Calculated properties

At the r²SCAN level, rubidium tetrafluoroaluminate [P4/mbm] shows a ρ of 3.81 g/cm^3 and an energy above the convex hull of competing phases of -19 meV/atom.
At the r2SCAN+D4 level, dibromogermane [C2/c] shows a formation enthalpy of -0.32 eV per atom.
According to r2SCAN+U, Be1 Fe1 Na1 O3 [Cc] has a transport spin polarization for the optimal current direction of 0.0 %, a maximum altermagnetic spin splitting of 0.00 eV, an average altermagnetic spin splitting of 0.000 eV and an energy gain of the most stable altermagnetic configuration over the lowest non-altermagnetic one of -2.4 meV per magnetic atom.
According to r²SCAN, B4 Mn3 Mo1 [Pmm2] has a ρ of 7.02 g/cm^3, an energy above the convex hull of competing phases of 18 meV/atom, an atomization energy per atom of 5.48 eV per atom and a total DOS at the Fermi energy of 0.28 per eV per atom.
According to r2SCANh, Br1 Mg6 Rb1 Se6 [Imm2] has a calculated bandgap energy of 3.85 eV.
At the r²SCAN level, Li3TcO5 [P4/nmm] shows a formation enthalpy of -1.88 eV per atom.
At the the learned potential PET-OMATPES, at its own relaxed structure and not DFT's level, Eu2Ni3Os [P63/mmc] shows a MLIP-relaxed volume of 16.56 Å^3/atom, a formation energy of the structure optimised solely with a machine-learnt potential of -0.066 eV per atom and a MLIP hull distance at the MLIP-optimized geometry of 67 meV/atom.
At the r2SCAN+rVV10 level, In1 Te6 Th2 [Immm] shows a formation enthalpy of -1.03 eV per atom.
At the r2SCAN+rVV10 level, Cs2 Pb1 Sn1 [C2] shows a mean atomic volume of 46.5 Å^3/atom.
At the r2SCAN+rVV10 level, Ag2 Ge1 Te3 [Imm2] shows a formation enthalpy of -0.04 eV per atom.
At the r2SCAN+rVV10 level, Au1 Br3 Tl4 [I-43m] shows a formation enthalpy of -0.64 eV per atom.
At the r2SCAN+U level, Cs2Mn2O(AsO4)2 [R-3m] shows a total magnetic moment per atom of 0.00 Bohr magnetons per atom.
According to r2SCAN+rVV10, Ca4SnSBr2 [Cccm] has a formation enthalpy of -1.69 eV per atom.
At the r2SCAN+rVV10 level, YInSe2 [R-3m] shows a formation enthalpy of -1.50 eV per atom.
According to r²SCAN, Na3Si5B3O16 [P63] has a ρ of 2.80 g/cm^3, an energy above the convex hull of competing phases of 26 meV/atom and an atomization energy per atom of 6.12 eV per atom.
At the r²SCAN level, lithium monophosphide [P21/c] shows a formation enthalpy of -0.61 eV per atom.
At the r²SCAN level, Fe3 Li5 N4 [I-42m] shows a formation enthalpy of -0.40 eV per atom.
At the GGA-PBE level, B2 Ir7 Lu3 [R-3m] (spin-paired calculation) shows a mean atomic volume of 15.6 Å^3/atom.
At the r²SCAN level, In1 Th1 [Pm-3m] shows a site magnetic moment (max.) of 0.32 μB, a magnetization of 0.13 T, a magnitude of the spin polarisation of the Fermi-level density of states of 39 % and an energy by which FM order is favored over the best competing order of 23.4 meV per magnetic atom.
At the GGA-PBE level, LaNi2As2 [I4/mmm] shows a calculated bandgap energy of 0.00 eV.
According to GGA-PBE, Cl1 Fe2 K3 O4 [C222] has a formation enthalpy of -1.41 eV per atom.
At the r²SCAN level, Au2 In1 Na2 [P-3m1] shows a mean atomic volume of 23.4 Å^3/atom.
Experiment gives Rh5 Ti3 (Pbam) a volume of 14.24 Å³/atom (diffraction). At the GGA-PBE level, Rh5 Ti3 [Pbam] shows a mean atomic volume of 14.6 Å^3/atom.
At the PBE+U level, KCr2OF5 [P4/mmm] shows a ρ of 3.46 g/cm^3.
At the r²SCAN level, chalcopyrite silver aluminum sulfide [I-42d] shows a modulus of rigidity of 21 GPa and a Young's modulus of 56 GPa.
According to AFQMC on the volume (with the RPA's size correction and r2SCAN's curve), Ba1 Be2 N2 [I4/mcm] has a volume from auxiliary-field quantum Monte Carlo of 13.43 Å^3/atom and a B0 (AFQMC) of 93 GPa.
At the DD-RSH-CAM level, B2 C1 [P4/mbm] shows a calculated DD-RSH-CAM direct–fundamental gap difference Eg,dir − Eg of 0.09 eV.
At the HSEsol level, AgGaSnSe4 [I-4] shows a total magnetic moment per atom of 0.00 Bohr magnetons per atom.
According to r2SCAN+rVV10, Ga4 Tc1 Te8 Zn1 [P-4] has a mean atomic volume of 30.7 Å^3/atom.
At the GGA-PBE level, Ba1 Cr1 F7 Mn1 [Imma] shows a ρ of 3.69 g/cm^3 and an atomization energy per atom of 4.75 eV per atom.
According to r²SCAN, Ag1 La1 Se1 [P4/nmm] has a total magnetic moment per atom of 0.00 Bohr magnetons per atom.
According to r²SCAN, Gd1 P4 Ru6 [P-6m2] has a total magnetic moment per atom of 0.00 Bohr magnetons per atom.